Sn4S3Se (Imm2), -2% uniaxial strain along [100]; rev-vdW-DF2; calculated lowest direct band-gap energy E_dir: 0.372 eV [experiment: SnS0.75Se0.25 (alloy, orthorhombic, Pnma): smallest direct gap 1.2 eV (film, UV-Vis transmission)]
Mg7MnAs4 (P-42m), with the lattice vectors of Li7MnAs4; DFT (PBE); calculated electronic band gap: 0.0 eV
PbGeSi4N8 (Pm); PET-MAD-S 1.6 (machine-learned potential); E_f: -0.6 eV per atom
AuInTe2 (P3m1); DFT (r2SCAN) (remark: doubtful: it includes the strain energy of another functional's geometry); E_f: -0.3 eV per atom
Ag2In2Si (Cm), P = 4 GPa; DFT (PBEsol); cell volume per atom: 18 Å3/atom
InGaSbBi (R3m); DFT (PBE); electronic DOS in a window of about ±0.2 eV centered on the Fermi energy: 0.097 states/eV per atom
CoAl2 (P-3m1); DFT (r2SCAN); calculated electronic band gap: 0.0 eV
Pt3PdSi4 (Pm); PET-OMAD-S (machine-learned potential) (remark: without LO-TO splitting); maximum zone-center phonon frequency (no LO-TO splitting): 406 1/cm
PbSrTi2O6 (P4/mmm), +1.5% shear strain between [110] and [001]; DFT (PBE); shortest Pb–X distance (X in the first shell): 2.796 Å
ordered MnS0.5Se0.5 (P-6m2), [1-100] axis strained by +2%, remaining dimensions unchanged; LAK; calculated lowest direct band-gap energy E_dir: 1.125 eV
AuHgPb8 (C222), +1.5% equibiaxial strain in (010); DFT (PBE); cell volume per atom: 32 Å3/atom
ordered WS1.5Se0.5 (P-6m2), P-6m2-ordered, unlike-pair fraction 20%; GFN1-xTB (tight binding); cell volume per atom: 17 Å3/atom
ordered W0.25Mo0.75O3 (Pm), -0.5% equibiaxial strain in (001); rev-vdW-DF2; cell volume per atom: 13 Å3/atom
cubic BTO, starting symmetry: Pmmm; DFT (PBEsol); calculated lowest direct band-gap energy E_dir: 1.893 eV [experiment: band gap 3.41 eV (thermal gap from high-temperature equilibrium conductivity (above 600 C), conductivity minimum vs PO2)]
1T-SnSe2 (P-3m1), at 8 GPa; PET-OMat-S+D3(BJ) (machine-learned potential) (remark: without LO-TO splitting); maximum zone-center phonon frequency (no LO-TO splitting): 240 1/cm
GeTeO4 (Cmmm); PBE0@PBE; calculated lowest direct band-gap energy E_dir: 3.227 eV
BiGa2N3 (P3m1), with the lattice vectors of InGa2N3; DFT-LDA (remark: doubtful: the gap is so narrow that the bands may be crossed or inverted); calculated electronic band gap: 0.0 eV
Cs2BaSnI6 (P4/m); DFT (PBEsol); calculated electronic band gap: 1.5 eV
FeCoNi2B4 (Pmm2), Pmm2-ordered, unlike-pair fraction 40%; DFT (PBE); cell volume per atom: 8 Å3/atom
HfNiSi4 (R-3m); DFT (PBE) (remark: doubtful: it includes the strain energy of another functional's geometry); E_f: -0.3 eV per atom
ZrMoSe2Te2, 2D form, with the lattice vectors of ZrVSe2Te2; HSEsol (remark: doubtful: this k-mesh is coarse for a metal); electron work function: 4.8 eV
Cs2CuAlCl6 (Fm-3m); rev-vdW-DF2; cell volume per atom: 25 Å3/atom
TiPtSe4 (P2/m), P = 8 GPa; r2SCAN+D3(BJ); cell volume per atom: 19 Å3/atom
ordered Hf0.5Zr1.5Au3In3 (I-42m), -0.8% equibiaxial strain in (001); DFT (PBE); electronic DOS in a window of about ±0.4 eV centered on the Fermi energy: 0.645 states/eV per atom; average in-plane stress (σ_xx + σ_yy)/2 (tensile > 0): -1.185 GPa
FeRhNiAl (Pmmm), with the lattice vectors of FeRhPtAl; DFT (PBE); net magnetization: 1.0 μB/atom
BeMn2S2Se (P3m1); MACE-MPA-0 (machine-learned potential) (remark: not the ground state; without LO-TO splitting); maximum zone-center phonon frequency (no LO-TO splitting): 498 1/cm
PbCdSe2 (R-3m), +3% equibiaxial strain in (0001); DFT (r2SCAN); cell volume per atom: 27 Å3/atom
NbW2MoSe8 (P3m1); DFT (PBE); electronic DOS in a window of about ±0.4 eV centered on the Fermi energy: 0.214 states/eV per atom
In2Ga3AlP6 (Cm); optB86b-vdW; calculated lowest direct band-gap energy E_dir: 1.232 eV
zinc sulphide (P63mc), initialized in form 1 of P63mc; DFT (PBEsol); cell volume per atom: 19 Å3/atom [experiment: ZnS (16-layer polytype, P63mc): volume 19.78 Å³/atom (diffraction)]
ZrSi2O6 (C222); DFT (r2SCAN); average electron effective mass: 0.60 m_0
In2AlAsSb2 (F222), -3% biaxial strain in the (001) plane; DFT (PBEsol); cell volume per atom: 23 Å3/atom